Q: What does r2SCAN give for a (111) slab of LuCu4In (#216)?
A: The specific surface energy is 1.7 J m-2.

Task: estimate the r2SCAN result for the (210) surface of Cs12Rb3Au4 (Im-3m).
Answer: specific surface energy 0.1 J m-2

Q: What does r²SCAN+rVV10 give for LiTaO2 (#194)?
A: The shear modulus is 124 GPa and the Young's modulus of elasticity is 303 GPa.

Task: estimate the the Boltzmann equation for a metal (on r²SCAN's electron-phonon coupling, with PBEsol's spin-orbit correction) result for HfTi2N (#65).
Answer: electron λ_mfp (300 K, r2SCAN, any SOC correction applied) 8.8 nm, phonon-limited electrical resistivity at room temperature (r2SCAN, including any spin-orbit correction) 21.97 micro-ohm cm, line resistivity at 8 nm linewidth and 300 K (square cross-section, r2SCAN with any spin-orbit coupling correction) 35.1 micro-ohm cm, τ_Drude(300 K) 17.7 fs, ρ_max/ρ_min over directions (r2SCAN, SOC-corrected where applicable) 1.70 and ρph(300 K) along the best-conducting direction (r2SCAN, SOC-corrected where applicable) 18.42 micro-ohm cm

Q: What does G0W0 from r²SCAN give for trigonal SrGe2?
A: The inelastic lifetime τ of 2 eV electrons in the G0W0 approximation is 14.8 fs, the electron λ_inel (2 eV, G₀W₀) is 8.1 nm, the electron λ_inel (5 eV, G₀W₀) is 1.9 nm, the hot-hole lifetime at 2 eV (G0W0) is 12.7 fs and the inelastic mean free path (IMFP) of 2 eV holes from G₀W₀ is 7.1 nm.

Q: What does perturbation theory (r²SCAN) give for Ca3SnF2 (Cmcm)?
A: The high-frequency dielectric constant ε∞ used in the AMSET calculation is 9.1.

Task: estimate the r²SCAN+U result for Mn2CrSbO6 (R3) (temperature: 300) (remark: without scattering by spins).
Answer: maximum directional κL at room temperature from the r2SCAN+U phonon Boltzmann transport equation 10.61 W/(m·K), κl,avg (300 K, isotopically pure, BTE, r²SCAN+U) 9.39 W/(m·K), κph,a (300 K, r2SCAN+U BTE) 10.61 W/(m·K), κ_lat,b (300 K, BTE, r²SCAN+U) 10.61 W/(m·K) and c-axis lattice thermal conductivity at room temperature from the Boltzmann transport equation with r2SCAN+U 6.89 W/(m·K)

Q: What does r2SCAN give for YSiH (#63)?
A: The formation energy per atom is -0.8 eV atom⁻¹.

Task: estimate the r2SCAN result for Tb2Ni2In (#65).
Answer: volume per atom 20 A^3/atom

Q: What does HSE06 give for Pb2(BO3)Br (P321)?
A: The formation energy per atom is -1.7 eV atom⁻¹.

Task: estimate the HSE06 result for Mg2CdZn2Se5 (#44).
Answer: calculated smallest valence-to-conduction band separation at the same k-point 2.63 eV

In experiments on Ba2SiO4 (Pnma), the volume is 15.84 Å³/atom (diffraction).
Task: estimate the r2SCAN result for orthorhombic Ba2SiO4 (Pnma).
Answer: volume per atom 16 A^3/atom

Task: estimate the HSE06 result for Cu2MgSiTe3Se (#8).
Answer: calculated smallest valence-to-conduction band separation at the same k-point 1.64 eV and calculated band gap including spin-orbit coupling 1.43 eV

Task: estimate the r²SCAN+rVV10 result for Sr2Bi2O2Te3 (#12).
Answer: magnetic moment per atom 0.0 μ_B/atom

Q: What does a hydrogen-like model (on r²SCAN's band mass) give for a Sb atom occupying a Ge lattice site (Sb_Ge) in rutile GeO2 (remark: a hydrogen-like estimate)?
A: The donor ionization energy is 0.02 eV and the ionisation energy of the defect's deepest level with respect to the closer band edge is 0.02 eV.

Task: estimate the AMSET without the carriers' screening of phonons (r²SCAN's bands fitted to HSE06's, with spin-orbit coupling) result for cubic Hf3N4 (I-43d).
Answer: relative contribution of polar optical phonons to electron scattering in the pure crystal at 600 K 99 %, n-type power factor anisotropy at 600 K (AMSET, best-axis peak over worst-axis value at the same doping) 1.0, n-type PF_max at 600 K (AMSET, best axis) 9.3 μW/(cm K²), electrical conductivity σ calculated with AMSET for 10¹⁹ cm⁻³ electron doping at 600 K 64 S/cm and electron mobility at n = 10¹⁹ cm⁻³ and 600 K (AMSET) 40 cm²/Vs

Task: estimate the r2SCAN result for a (2-1-11) slab of Mg7Tl2 (#162).
Answer: specific surface energy 0.5 J m-2

Q: What does r2SCAN give for CaRhCu (Imma)?
A: The bulk modulus B0 is 106 GPa.

Q: What does r²SCAN+U give for Ca2MnTiO6 (P21/c)?
A: The magnetic moment per atom is 0.0 μ_B/atom.

Task: estimate the r²SCAN+rVV10 result for a (10-10) slab of Cd3In2S6 (#146).
Answer: specific surface energy 0.6 J m-2

Task: estimate the r²SCAN0, of the electrons alone, at long wavelengths result for LiMgGaF6 (#102).
Answer: birefringence magnitude 0.016 and refr. index 1.411

Task: estimate the r2SCAN result for the (010) surface of TiW5 (Cmmm).
Answer: specific surface energy 3.2 J m-2

Task: estimate the r2SCAN result for ZnInON (#26).
Answer: volume per atom 14 A^3/atom

Q: What does r²SCAN+U give for CaTiV(PO4)3 (#161) (remark: the magnetic order is undecided)?
A: The maximum on-site magnetic moment is 1.51 μ_B, the magnetization is 0.10 T and the energy gain of the FM state over the most stable alternative spin configuration is 0.0 meV per magnetic atom.